Computed values

Calculations on hexagonal La2O2S (+2.4% isotropic strain within the (10-10) plane) with PBEsol (remark: without LO-TO splitting) yield a highest zone-center phonon frequency of 389 cm⁻¹.

With LDA, we obtain for InGa2P3 in Cc (remark: without LO-TO splitting) a highest zone-center phonon frequency of 383 cm⁻¹.

With SevenNet-l3i5 (machine-learned potential), we obtain for ScPb2SbO6 in Fm-3m (remark: without LO-TO splitting) a highest zone-center phonon frequency of 764 cm⁻¹.

Calculations on Li2NiCuO4 in I-4m2 with PET-OMat-S (machine-learned potential) (remark: without LO-TO splitting) yield a highest zone-center phonon frequency of 552 cm⁻¹.

Calculations on ordered Zr0.5Ti0.5O2 in I-4m2 ((001) biaxial strain, ε∥ = +1.6%, ε⊥ = 0) with PBE (remark: without LO-TO splitting) yield a highest zone-center phonon frequency of 590 cm⁻¹. Experiment gives unstrained Zr0.5Ti0.5O2 (alloy, Pbcn) a highest zone-centre phonon of 799 cm⁻¹ (Raman spectroscopy).

With r2SCAN, we obtain for rock-salt ScSb in Fm-3m (remark: without LO-TO splitting) a highest zone-center phonon frequency of 212 cm⁻¹.

With Stillinger-Weber (force field), we obtain for ordered CdSe0.5Te0.5 in R3m ((0001) biaxial strain, ε∥ = +3%, ε⊥ = 0) (remark: without LO-TO splitting) a highest zone-center phonon frequency of 228 cm⁻¹.

Calculations on Cd2AsCl in R3m with PBE (remark: without LO-TO splitting) yield a highest zone-center phonon frequency of 196 cm⁻¹.

With PET-OMat-S (machine-learned potential), we obtain for PbFe2SnO6 in R3 (remark: without LO-TO splitting) a highest zone-center phonon frequency of 622 cm⁻¹.

Calculations on a 2D form of WSSe (-0.8% in-plane biaxial strain) with r2SCAN (remark: without LO-TO splitting) yield a highest zone-center phonon frequency of 422 cm⁻¹.

Calculations on Cs2SiF6 in Fm-3m with r2SCAN+D3(BJ)-ATM (remark: without LO-TO splitting) yield a highest zone-center phonon frequency of 721 cm⁻¹. Measurements on it find a highest zone-centre phonon of 723 cm⁻¹ (powder, infrared absorption in Nujol mull).

Calculations on In2PAs in P-4m2 with PET-OMAD-S (machine-learned potential) (remark: without LO-TO splitting) yield a highest zone-center phonon frequency of 297 cm⁻¹.

Calculations on RuCoAl2 in P4/mmm with revPBE (remark: without LO-TO splitting) yield a highest zone-center phonon frequency of 368 cm⁻¹.

Calculations on Ge2PbC3 in P3m1 with MACE-MPA-0 (machine-learned potential) (remark: doubtful: it relaxed to a cell whose proportions differ from the given one's by over 8%; without LO-TO splitting) yield a highest zone-center phonon frequency of 985 cm⁻¹.

Calculations on Co2RuSi in Fm-3m with MACE-MPA-0 (machine-learned potential) (remark: without LO-TO splitting) yield a highest zone-center phonon frequency of 220 cm⁻¹.

With PBE, we obtain for ordered GeS0.5Se0.5 in Pmmn (remark: without LO-TO splitting) a highest zone-center phonon frequency of 247 cm⁻¹.

With PBEsol, we obtain for HfO2 in Pbcn (remark: without LO-TO splitting) a highest zone-center phonon frequency of 785 cm⁻¹. In experiments on HfO2 (monoclinic, P21/c), the highest zone-centre phonon is 774 cm⁻¹ (highest Raman-active mode, Raman spectroscopy).

Calculations on Al2Cu in P-3m1 with revPBE (remark: without LO-TO splitting) yield a highest zone-center phonon frequency of 344 cm⁻¹.

Calculations on galena (PbS) in Fm-3m with PBEsol (remark: without LO-TO splitting) yield a highest zone-center phonon frequency of 74 cm⁻¹. When it is measured, the highest zone-centre phonon is 65.04 cm⁻¹ (300 K, zone-centre TO phonon).

With PBE, we obtain for TiO2-II in Pbcn (uniaxially strained by +1.6% along [001]) (remark: without LO-TO splitting) a highest zone-center phonon frequency of 780 cm⁻¹. When unstrained TiO2 (rutile, P42/mnm) is measured, the highest zone-centre phonon is 826 cm⁻¹ (Raman).

Calculations on ordered GaP0.8As0.2 in R3m with GFN1-xTB (tight binding) (remark: without LO-TO splitting) yield a highest zone-center phonon frequency of 340 cm⁻¹.

Calculations on alpha-GeTe in R3m (+0.5% uniaxial strain along [11-20]) with PET-MAD-S 1.6 (machine-learned potential) (remark: without LO-TO splitting) yield a highest zone-center phonon frequency of 148 cm⁻¹. Experiment gives unstrained GeTe (rhombohedral, R3m) a highest zone-centre phonon of 122 cm⁻¹ (A1 mode, Raman).

With PBEsol, we obtain for smithsonite (ZnCO3) (pressurized to 5 GPa) (remark: without LO-TO splitting) a highest zone-center phonon frequency of 1428 cm⁻¹. Experimentally, ZnCO3 (R-3c) at ambient pressure has a highest zone-centre phonon of 1408 cm⁻¹ (powder, Raman).

Calculations on NaLiTa2O6 in R32 with MACE-MPA-0 (machine-learned potential) (remark: without LO-TO splitting) yield a highest zone-center phonon frequency of 919 cm⁻¹.